Simulation summary

compound & space group & case & method & remark & result & observed \\
\hline
AlBP2 & C2/m & - & revPBE+D3(BJ) & - & density of states within about 0.4 eV of the Fermi level 0.081 states/eV per atom & - \\
NbRu2Al & Fm-3m & (110) surface, 8.7 Å film & optB88-vdW & - & work function 4.81 eV & - \\
ZrScHg6 & P-6m2 & - & r²SCAN & - & lattice constant a 6.380 Å; lattice constant c 4.843 Å & - \\
CuRu3 & Pm-3m & (111) surface, 4.3 Å film & GGA-PBEsol & - & surface energy 2.01 J/m2 & - \\
ScGeSbTe4 & R3m, rhombohedral & 2D sheet, 1 ML & rev-vdW-DF2 & - & formation energy -0.26 eV/atom & - \\
Sc2In3AlN6 & C2/m, monoclinic & (010) face, 9.6 Å thick film & r²SCAN & - & surface energy 2.02 J/m2 & - \\
ordered Cd0.25Hg0.5Zn0.25S & Cm, monoclinic & (010) face, 8.2 Å thick film & PBE+D4 & - & electron affinity 4.62 eV & - \\
KNaSe & F-43m, cubic & arsenic substituting for selenium (As_Se), 1 out of 8 & revPBE+D3(BJ) & doubtful: it includes the strain energy of another functional's geometry & substitution energy 3.15 eV & - \\
Hf2NbN3 & Immm, orthorhombic & neutral niobium-on-hafnium antisite (Nb_Hf), periodic cell with 30 atoms & GGA-PBE & - & density of states within about 0.4 eV of the Fermi level 0.312 states/eV per atom & - \\
Ga2AlP2As & I-4m2 & (100) surface, 7.8 Å film & HSE06@PBE & - & calculated band gap 1.81 eV & - \\
MnO & - & (001) film, about 11 Å thick, with Ni for the outermost Mn & GGA-PBE & doubtful & largest spin moment on one atom 4.153 μB & - \\
alpha-germanium(II) selenide & Pnma, orthorhombic & - & rev-vdW-DF2 & - & lattice constant a 11.07 Å; lattice constant b 3.898 Å; lattice constant c 4.373 Å; density 5.335 g/cm³; mean distance to the nearest neighbour 2.585 Å; mean spacing of the layers 5.536 Å & a = 10.82, c = 4.403 Å (orthorhombic black-phosphorus-like, Pnma setting, X-ray diffraction, on the paper's own axes), density = 5.6 g/cm³ \\
B3N2P & P3m1, trigonal & (11-20) face, 8.3 Å thick film & GGA-PBE & doubtful: it includes the strain energy of another functional's geometry & surface energy 0.33 J/m2 & - \\
ordered Mg0.5Zn0.5Te & R3m, rhombohedral & - & GGA-PBEsol & - & calculated band gap 1.32 eV & - \\
Sc3InAlGaN6 & Cm, monoclinic & - & GGA-PBEsol & - & mean distance from Al to its 6 nearest neighbours 2.124 Å; mean distance from Ga to its 6 nearest neighbours 2.164 Å & - \\
B6N3As2P & P31m, trigonal & - & GGA-PBE & - & volume 9.5 Å³/atom & - \\
TaNbCN & Cm & - & GGA-PBE & - & formation energy -0.73 eV/atom & - \\
Si2CGe & P3m1, trigonal & (11-20) face, 3.5 Å thick film & GGA-PBEsol & - & ionization potential 4.53 eV & - \\
NbSiAs & P4/nmm, tetragonal & (100) face, 3.5 Å thick film & GGA-PBEsol & - & work function 4.31 eV & - \\
Ta2VC3 & Immm & - & PET-MAD-S 1.6 (machine-learned potential) & - & bulk modulus 250 GPa & - \\
nickelous oxide & R-3m, rhombohedral & nitrogen substituting for oxygen (N_O), 1 out of 14 & GGA-PBEsol & - & net spin moment of the cell 0.930 μB; largest spin moment on one atom 1.236 μB & - \\
ScInGa2O6 & R3 & - & GGA-PBE & doubtful: it includes the strain energy of another functional's geometry & formation energy -2.10 eV/atom & - \\
chalcopyrite BeSiAs2 & - & (110) face, 11.3 Å thick film & WC & - & ionization potential 5.19 eV & - \\
4H-Cu & P63/mmc & neutral Cu vacancy (site 1 of 2), 36-atom cell & GGA-PBEsol & - & density of states within about 0.4 eV of the Fermi level 0.291 states/eV per atom & - \\